Calculated properties

| crystal | space group | case | theory | remark | result | experimental value |
|---|---|---|---|---|---|---|
| Mg3Au4Zr2 | C2/m | on the lattice of Zr2Au4Zn3 | hybrid DFT (HSE06) | - | D(E) averaged from about 0.2 eV below to about 0.2 eV above EF 0.437 states/eV per atom | - |
| GaZnPdPt | P4mm | on the lattice of PtPdAgGa | PET-OMAD-S (machine-learned potential) | - | single-crystal elastic constant C44 42.65 GPa; VRH Poisson's ratio 0.367; longitudinal wave velocity of the polycrystalline aggregate 3.743 km/s; transverse wave speed cT in a polycrystalline solid 1.717 km/s; Debye temperature from elastic constants 233.9 K | - |
| C14H8Hg2I4S6 | P-1 | +2.25% biaxial strain in the (001) plane | HSE06+D3 | - | lattice constant a 8.309 Å; unit-cell parameter b 8.537 Å; c lattice constant 10.34 Å; mass density 3.208 g/cm3; mean nearest-neighbour distance 1.534 Å; minimum first-shell distance around Hg 2.541 Å | C14H8Hg2I4S6 (P-1): a = 7.863, b = 8.193, c = 10.465 Å (single crystal, 100 K, single-crystal X-ray diffraction, on the paper's own axes) |
| MnNF | Pmn21 | at 2 GPa | DFT (r2SCAN) | - | calculated band gap 0.39 eV | - |
| AuBGeS4 | I-4 | - | vdW-DF-cx | - | me* 0.28 mₑ | - |
| Cu4Pd4La3 | Immm | +1% uniaxial strain along [100] | DFT (r2SCAN) | - | largest La–ligand distance in the first coordination shell 3.197 Å; mean transverse normal strain -0.391 % | - |
| LiCu2Au | I-4m2 | +1.6% biaxial strain in the (110) plane | PET-OMAD-S (machine-learned potential) | - | energy difference ΔE with respect to the unstrained lattice 3.717 meV per atom; mean in-plane normal stress in the tension-positive convention 2.866 GPa | - |
| ordered Sr0.5Ca0.5NbO3 | Pmn21 | - | DFT (PBEsol) | - | volume per atom 12.5 Å³ per atom | - |
| Ag2ZnSiSe2Te2 | C2 | -2% uniaxial strain along [100] | PET-MAD-S 1.6 (machine-learned potential) | - | volume per atom 26.7 Å³ per atom | - |
| ordered Sr0.5Ca0.5Bi2O4 | Cm | - | r2SCAN+D3(BJ) | doubtful | hole effective mass (harmonic mean over directions) 1.831 mₑ | - |
| Cu2MgCaAs2 | P-3m1 | - | DFT (r2SCAN) | - | volume per atom 18.1 Å³ per atom | - |
| Ga4Nb3 | Immm | - | hybrid DFT (HSE06) | - | calculated band gap 0.00 eV | - |
| AlRh3Gd2 | R-3m | at 5 GPa | hybrid DFT (HSE06) | - | D(E) averaged from about 0.2 eV below to about 0.2 eV above EF 0.300 states/eV per atom; DOS spin polarization near EF 18.60 %; highest spin magnetic moment among all atomic sites 7.115 μB | - |
| FeCoIn | P63/mmc | - | DFT-LDA | doubtful: it includes the strain energy of another functional's geometry | formation energy per atom 0.23 eV atom⁻¹ | - |
| Heusler TiCo2Sn | Fm-3m | +3% biaxial strain in the (110) plane | rSCAN | - | D(E) averaged from about 0.2 eV below to about 0.2 eV above EF 0.224 states/eV per atom; mean magnitude of the group velocity on the Fermi surface 4.303 10⁵ m/s; DOS spin polarization near EF 97.97 %; highest spin magnetic moment among all atomic sites 1.223 μB | unstrained TiCo2Sn (Fm-3m): ordered moment 1.03 μB (for Co, Moment per Co) |
| Sc3UCo6Ge2 | P3m1 | - | hybrid DFT (HSE06) | - | volume per atom 13.8 Å³ per atom | - |
| SnCuAgTe3 | P21/m | +0.8% uniaxial strain along [100] | DFT (r2SCAN) | - | lattice constant a 8.437 Å; unit-cell parameter b 4.310 Å; c lattice constant 8.822 Å; mass density 6.976 g/cm3; mean nearest-neighbour distance 2.802 Å; minimum first-shell distance around Sn 2.994 Å | - |
| Na2Ta2Se3S | P3m1 | - | DFT-LDA | - | volume per atom 18.6 Å³ per atom | - |
| C6N6O3 | P21 | +2.25% biaxial strain in the (001) plane, other dimensions held | r2SCAN+rVV10 | doubtful | hole effective mass (harmonic mean over directions) 6.175 mₑ | - |
| Ni6CoSi7 | P4/mmm | -1% biaxial strain in the (100) plane | r2SCAN+rVV10 | - | D(E) averaged from about 0.4 eV below to about 0.4 eV above EF 0.329 states/eV per atom | - |
| InSbSe4 | P-1 | - | HSE06+D3(BJ) | - | D(E) averaged from about 0.4 eV below to about 0.4 eV above EF 0.294 states/eV per atom | - |
| ZrTeSe4 | C2/m | +3% biaxial strain in the (100) plane | rev-vdW-DF2 | - | volume per atom 27.5 Å³ per atom | - |
| PbRuBa2S6 | P4/mmm | at 4 GPa | DFT (r2SCAN) | - | lattice constant a 4.915 Å; c lattice constant 9.862 Å; mass density 5.404 g/cm3; mean nearest-neighbour distance 2.594 Å; minimum first-shell distance around Ru 2.280 Å; largest Ru–ligand distance in the first coordination shell 2.457 Å | - |
| PdCo3B2 | Fmm2 | - | SOGGA | - | D(E) averaged from about 0.2 eV below to about 0.2 eV above EF 1.229 states/eV per atom; DOS spin polarization near EF -60.30 %; highest spin magnetic moment among all atomic sites 1.076 μB | - |
| Be2Cd3SSe4 | I-4m2 | -3% biaxial strain in the (001) plane | DFT (PBEsol) | - | me* 0.11 mₑ | - |
| ordered W0.75Mo0.25Ge0.5Si1.5 | Pm | - | MACE-MPA-0 (machine-learned potential) | - | volume per atom 13.9 Å³ per atom | - |
| Al2Ni3Y | Cmmm | - | BEEF-vdW | - | formation energy per atom -0.59 eV atom⁻¹ | - |
| ZrSSe | Cm | on the lattice of MoSSe | r2SCAN+D3(BJ) | - | D(E) averaged from about 0.2 eV below to about 0.2 eV above EF 0.317 states/eV per atom | - |
| Au2BaSiS3Se | P1 | - | MACE-MPA-0 (machine-learned potential) | - | volume per atom 27.1 Å³ per atom | - |
| CoIrSc2 | P4/mmm | P4/mmm order with 33% unlike pairs | DFT (r2SCAN) | - | D(E) averaged from about 0.4 eV below to about 0.4 eV above EF 0.278 states/eV per atom; DOS spin polarization near EF 26.82 %; highest spin magnetic moment among all atomic sites 1.111 μB | - |
| MgPd2Y3 | P4/mmm | - | hybrid DFT (HSE06) | doubtful: it includes the strain energy of another functional's geometry | formation energy per atom -0.71 eV atom⁻¹ | - |
| VCu3S3Te | R3m | - | SevenNet-l3i5 (machine-learned potential) | - | volume per atom 21.3 Å³ per atom | - |